Simulation summary

## In2PAs in P3m1, #156, [0001] axis strained uniaxially by -1%
LDA results
volume per atom: 26 Å3/atom

## SnGeTe2 in R-3m, #166, (0001) biaxial strain, ε = -0.8%
r²SCAN results
volume per atom: 29 Å3/atom

## AgCrS2 (silver chromium disulfide) in R3m, #160
GGA-PBEsol results
volume per atom: 17 Å3/atom
measured: volume 17.93 Å³/atom (4 K, diffraction)

## Ge2SiC in P3m1, #156
GFN1-xTB (tight binding) results
volume per atom: 18 Å3/atom